Simulation summary

According to LDA, CoCdZn<sub>4</sub>O<sub>6</sub> (R3, no. 146) has an atomic volume of 12 Å³ per atom. According to r2SCAN+D4, ordered In<sub>0.5</sub>Ga<sub>0.5</sub>S (P-6m2, no. 187) (remark: doubtful: it includes the strain energy of another functional's geometry) has an E<sub>form</sub> of -0.8 eV atom⁻¹. At the WC+SOC level, rock salt LaSb (remark: doubtful) shows a near-Fermi-level density of states (DOS, window half-width ≈ 0.2 eV) of 0.153 states/eV per atom. According to PBE+D3(BJ), HfS2 (I-42d) has an aggregate shear-wave velocity V<sub>S</sub> of 1.336 km/s and a Debye temperature from elastic wave velocities of 147.4 K. According to GGA-PBE, berlinite AlPO4 (P3221) (at 15 GPa) has an a of 4.526 Å, a c of 10.60 Å, a density of 3.231 g cm⁻³, a mean nearest-neighbor separation of 1.574 Å, a shortest O–neighbor distance in the first coordination shell of 1.540 Å and a distance from O to its farthest first-shell neighbor of 1.543 Å. Measurements on AlPO4 (berlinite (trigonal), P3121) at ambient pressure find a = 4.943 Å. Measurements on AlPO4 (berlinite, P3121) at ambient pressure find a density of 2.57 g/cm³. At the PBEsol+D3 level, Si<sub>2</sub>GeO<sub>6</sub> (C222, no. 21) (-2% uniaxial deformation along [100]) shows a calculated band-gap energy of 4.4 eV. According to HSE06@PBE, ordered AlSe<sub>0.625</sub>S<sub>0.375</sub> (Pm, no. 6) (+2.4% equibiaxial strain in (001)) has a calculated minimum direct band gap of 1.732 eV. At the GGA-PBEsol level, the indium gallium aluminum nitride InGaAl4N6 (P3m1) (-0.75% isotropic strain within the (0001) plane) shows an effective mass of electrons of 0.31 m₀. According to PET-OMat-S (machine-learned potential), MnP-type NiSi (Pnma, no. 62) (remark: without LO-TO splitting) has a top zone-centre optical mode of 410 cm^-1. Experiment gives NiSi (Pnma) a highest zone-centre phonon of 398 cm⁻¹ (film, Raman scattering at room temperature). According to MACE-MPA-0 (machine-learned potential), Co<sub>3</sub>Cu<sub>4</sub>Pt (P3m1, no. 156) ((0001) biaxial strain, ε<sub>∥</sub> = +2.4%, ε<sub>⊥</sub> = 0) has an elastic strain energy of 16.37 meV atom⁻¹ and an average of the two in-plane principal stresses (tension taken as positive) of 8.320 GPa. At the GFN1-xTB (tight binding) level, beta-Si3N4 (P63/m) (+0.5% biaxial strain in the (0001) plane) shows a calculated minimum direct band gap of 5.085 eV. In the lab, unstrained Si3N4 (c (cubic), Fd-3m) shows a band gap of 4.8 eV. At the GGA-PBEsol level, B2 PtTi shows a near-Fermi-level density of states (DOS, window half-width ≈ 0.2 eV) of 1.405 states/eV per atom and an average Fermi velocity of 3.952 10⁵ m/s. According to GGA-PBE, a two-dimensional crystal of ordered WSe<sub>1.5</sub>S<sub>0.5</sub> (-1% in-plane biaxial strain) has a lowest zone-centre optic mode frequency (negative when imaginary) of 100.0 cm^-1. According to BLYP, TiMoCN (R3m) has a near-Fermi-level density of states (DOS, window half-width ≈ 0.2 eV) of 0.428 states/eV per atom and an average Fermi velocity of 4.784 10⁵ m/s. According to LDA, ordered Ba<sub>0.5</sub>Sr<sub>0.5</sub>HfO<sub>3</sub> (P4/mmm, no. 123) (remark: doubtful: it includes the strain energy of another functional's geometry) has an E<sub>form</sub> of -3.9 eV atom⁻¹. According to LDA, HfTi<sub>2</sub>VO<sub>8</sub> (P2, no. 3) (+2% uniaxial deformation along [010]) has an atomic volume of 12 Å³ per atom. According to PET-OMat-S (machine-learned potential), WP (Fm-3m, no. 225) has an energy relative to the WC-type phase of 768.8 meV atom⁻¹. At the PBE+D3(BJ) level, CuAu-type In<sub>0.5</sub>Ga<sub>0.5</sub>P shows a lowest zone-centre optic mode frequency (negative when imaginary) of 76.82 cm^-1. At the HSE06@PBE level, a two-dimensional crystal of GaS (uniaxially strained in-plane by +0.5%, normal to a shortest lattice vector) shows a calculated band-gap energy of 3.2 eV. According to PET-OMat-S (machine-learned potential), zinc blende Si<sub>0.5</sub>Ge<sub>0.5</sub> (strained +3.38% in shear between [110] and [001]) has an elastic strain energy of 5.175 meV atom⁻¹ and a tangential stress of 2.226 GPa. At the GGA-PBEsol level, HfGeO<sub>4</sub> (P-4m2, no. 115) shows an atomic volume of 10 Å³ per atom. Experimentally, HfGeO4 (I41/a) has a volume of 10.34 Å³/atom (diffraction). At the GGA-PBEsol level, PbSb2O6-type NiSb<sub>2</sub>O<sub>6</sub> shows a K<sub>0</sub> of 147 GPa. According to SevenNet-l3i5+D3(BJ) (machine-learned potential), K<sub>4</sub>SbTaO<sub>6</sub> (P3, no. 143) (-3% uniaxial deformation along [0001]) has an elastic strain energy of 6.199 meV atom⁻¹ and a uniaxial stress (tension positive) of -4.040 GPa. At the MACE-MPA-0 (machine-learned potential) level, ordered CoSi<sub>0.25</sub>Ge<sub>0.75</sub> (R3, no. 146) shows an atomic volume of 12 Å³ per atom. According to CHGNet 0.3.0 (machine-learned potential), MoTiLi2O6 (R3, #146) has a G<sub>VRH</sub> of 23.99 GPa, a Hill Young's modulus E<sub>H</sub> of 64.36 GPa, a second-order elastic constant C<sub>11</sub> of 147.5 GPa, a second-order elastic constant C<sub>12</sub> of 74.99 GPa, a second-order elastic constant C<sub>13</sub> of 28.15 GPa and a second-order elastic constant C<sub>33</sub> of 89.59 GPa. According to GGA-PBE, NiSi2 (Fm-3m) has an a of 5.444 Å, a density of 4.729 g cm⁻³, a mean nearest-neighbor separation of 2.357 Å, a shortest Ni–neighbor distance in the first coordination shell of 2.357 Å and a distance from Ni to its farthest first-shell neighbor of 2.357 Å. As measured, it has a = 5.406 Å (cubic Fm-3m, diffraction) and a density of 4.803 g/cm³ (cubic). At the PET-OMat-S (machine-learned potential) level, NiCoSi4 (R-3m) (at 1.5 GPa) shows an atomic volume of 13 Å³ per atom. According to rigid-ion Morse (force field), ZrGe<sub>3</sub>O<sub>8</sub> (Pmmm, no. 47) has an atomic volume of 10 Å³ per atom. At the r²SCAN level, ordered Hf<sub>0.5</sub>Ti<sub>0.5</sub>S<sub>2</sub> (Cmmm, no. 65) shows a density of 4.655 g cm⁻³, a mean nearest-neighbor separation of 2.440 Å, an a of 8.385 Å, a unit-cell parameter b of 8.448 Å, a c of 3.572 Å and an average nearest-neighbor distance at the 3-coordinate S site of 2.475 Å. At the GGA-PBE level, HfSiO4 (Cmmm) (+1.2% biaxial strain in the (001) plane) (remark: without LO-TO splitting) shows a top zone-centre optical mode of 805 cm^-1. Experimentally, unstrained HfSiO4 (I41/amd) has a highest zone-centre phonon of 1018 cm⁻¹ (Raman spectroscopy). According to GGA-PBEsol, SbAlPAs (P3m1, no. 156) has an E<sub>form</sub> of 0.0 eV atom⁻¹. According to HSE06@PBE, Ga3NO3 (R-3m) has a calculated band-gap energy of 3.1 eV.